DFT results

Calculations on orthorhombic K2CuSb [Cmcm] ((001) in-plane biaxial strain of +1%) with GGA-PBE yield a me* of 0.31 m₀. With GGA-PBE, we obtain for monoclinic ordered Ga0.5Al0.5P [Cm] a shortest bond length from Ga to its first coordination sphere of 2.382 angstrom and a distance from gallium to the furthest atom in its first coordination sphere of 2.395 angstrom. Calculations on CdSnMgO3 [P4mm] with HSE06@PBE yield a calculated band-gap energy of 1.4 eV. Calculations on monoclinic ordered Sn0.25Si0.75O2 [P2/m] with r2SCAN meta-GGA yield a me* of 0.45 m₀. Calculations on CdZn3S4 [P3m1] (-1.2% uniaxial strain along [1-100]) with GGA-PBEsol yield a volume of 20 A^3/atom. With GGA-PBE, we obtain for hexagonal In2GaAlO6 [P-6m2] a volume of 12 A^3/atom. Calculations on Mg3H4O5 [P-3m1] (+0.8% uniaxial strain along [1-100]) with PBE+D3(BJ) yield a me* of 0.42 m₀. Calculations on a sheet of In4Se3S with r2SCAN meta-GGA (remark: doubtful) yield a hole effective mass mh* harmonically averaged over directions of 4.330 m₀. Calculations on trigonal Cu2GaAlO4 [P-3m1] ((0001) in-plane biaxial strain of -1.2%) with GW (G0W0 from PBE) (remark: doubtful: the step to a band edge, which was taken from another method's bands, may not hold here) yield a calculated band-gap energy of 2.5 eV. In the lab, unstrained CuAl0.5Ga0.5O2 (alloy, R-3m) shows a band gap of 2.84 eV (optical absorption). Calculations on monoclinic In5GaAs6 [Pm] with PET-OMat-S (machine-learned potential) yield a formation energy from the elements of -0.2 eV per atom. Calculations on MnTaSe2Te2 [P-6m2] with rVV10 (remark: not the ground state) yield a density of states N(E) averaged over approximately EF ± 0.2 eV of 0.704 states/eV per atom, a degree of spin polarisation around EF of -16.46 % and a largest single-site spin moment (m_max) of 2.806 Bohr magnetons. Calculations on hexagonal ordered Hf0.25Zr0.75N [P-6m2] with GGA-PBEsol yield a unit-cell edge length a of 3.154 angstrom, a c-axis lattice parameter of 10.85 angstrom, a volumetric mass density of 9.027 g cm⁻³ and a mean nearest-neighbour distance of 2.265 angstrom. With DFT-LDA, we obtain for orthorhombic TiNiSi4 [Amm2] a density of states N(E) averaged over approximately EF ± 0.2 eV of 0.541 states/eV per atom. Calculations on Mg2GeSiN4 [Pc] (-2% uniaxial strain along [100]) with DFT-LDA yield a me* of 0.32 m₀. Calculations on Li2GeMoSe6 [R-3] with PET-MAD-S 1.6 (machine-learned potential) (remark: without LO-TO splitting) yield a highest optical phonon frequency at Γ of 314 1/cm. Calculations on a two-dimensional crystal of WMo3SSe7 (biaxial strain ε∥ = -2%) with PBE+SOC (remark: doubtful) yield an ionization potential (IP) of 5.2 eV. With GGA-PBEsol, we obtain for hexagonal TaMo2CrN4 [P-6m2] a unit-cell edge length a of 2.821 angstrom, a c-axis lattice parameter of 11.10 angstrom, a volumetric mass density of 10.44 g cm⁻³ and a mean nearest-neighbour distance of 2.122 angstrom. With GFN1-xTB (tight binding), we obtain for cubic ordered Sn0.25Si0.75C [P-43m] (remark: without LO-TO splitting) a highest optical phonon frequency at Γ of 727 1/cm. With GGA-PBE, we obtain for monoclinic TaSbO5 [Pm] ((100) in-plane biaxial strain of +1.6%, no out-of-plane cell relaxation) a hole effective mass mh* harmonically averaged over directions of 2.030 m₀. Calculations on tetragonal ordered Zr0.5Ti0.5Cu [P4mm] with GGA-PBEsol (remark: doubtful) yield a density of states N(E) averaged over approximately EF ± 0.4 eV of 1.119 states/eV per atom. Calculations on monoclinic Ba2Al4AsP3 [P2_1] (-0.5% strain applied along the [100] axis) with PET-OMat-S (machine-learned potential) yield an E_strained − E_unstrained of 0.132 meV per atom and an applied uniaxial stress (σ > 0 for tension) of -0.325 GPa. Calculations on cubic LiAuCuAl [F-43m] with GGA-PBEsol yield a calculated band-gap energy of 0.0 eV. Calculations on Pb2OFCl [Cmme] (+0.8% biaxial strain in the (001) plane) with GGA-PBE yield a calculated band-gap energy of 2.7 eV. Calculations on orthorhombic In2GaSb3 [Imm2] (+1.2% strain applied along the [100] axis) with GGA-PBEsol yield a distance from gallium to the furthest atom in its first coordination sphere of 2.699 angstrom and a mean transverse normal strain of -0.357 %. With MACE-MPA-0 (machine-learned potential), we obtain for trigonal Sr2AsNbTe6 [P-3m1] a formation energy from the elements of -0.6 eV per atom. With SevenNet-l3i5+D3(BJ) (machine-learned potential), we obtain for Sc2ZrGeO7 [Cmc21] a formation energy from the elements of -2.8 eV per atom. Calculations on monoclinic InBNSb [Cm] with PBE+D3(BJ) yield a unit-cell edge length a of 4.433 angstrom, a b-axis lattice constant of 5.804 angstrom, a c-axis lattice parameter of 5.996 angstrom, a volumetric mass density of 5.972 g cm⁻³, a mean nearest-neighbour distance of 1.791 angstrom and a conventional unit-cell parameter β of 109.6 deg. Calculations on orthorhombic LiInHf2O6 [Pmm2] with GGA-PBEsol yield a volume of 14 A^3/atom. Calculations on rhombohedral ordered Sn0.5Ge0.5 [R3m] ((0001) in-plane biaxial strain of +1%) with RPBE yield a density of states N(E) averaged over approximately EF ± 0.2 eV of 0.156 states/eV per atom. With PET-OMAD-S (machine-learned potential), we obtain for beta-trisilicon tetranitride ((11-20) in-plane biaxial strain of +1.6%, no out-of-plane cell relaxation) an E_strained − E_unstrained of 9.167 meV per atom and a mean biaxial stress (tension positive) of 8.453 GPa. With PET-OMAD-S (machine-learned potential), we obtain for tetragonal GeGa2Te4 [I-4m2] a softest optical mode frequency at q = 0 (negative if unstable) of -66.85 1/cm. Calculations on K2WO4 [C2/m] (at 6 GPa) with GGA-PBE yield a calculated band-gap energy of 5.1 eV.